DFT results

Within DFT (LDA), C18H10Cl2Sb2 (space group P21/c) (remark: doubtful) is found to have an orientationally averaged effective hole mass (harmonic average) of 2.545 mₑ.
cubic CsPbBr3 (+1% [110] uniaxial strain) was studied in DFT (LDA), where its orientationally averaged effective hole mass (harmonic average) equals 0.106 mₑ, its E(ε) − E(0) equals 0.155 meV/atom and its uniaxial normal stress (compression negative) equals 0.131 GPa. Experiment gives unstrained CsPbBr3 (Pnma) a hole mass of 0.24 m_e (single crystal, angle-resolved photoelectron spectroscopy).
Within LDA+SOC, CsVCl6 (space group F-43m) (remark: doubtful) is found to have an orientationally averaged effective hole mass (harmonic average) of 1.481 mₑ.
WOBr2I2 (space group P-1) (P-1 order with 71% unlike pairs) was studied in DFT (LDA) (remark: doubtful: the gap is so narrow that the bands may be inverted), where its orientationally averaged effective hole mass (harmonic average) equals 0.673 mₑ.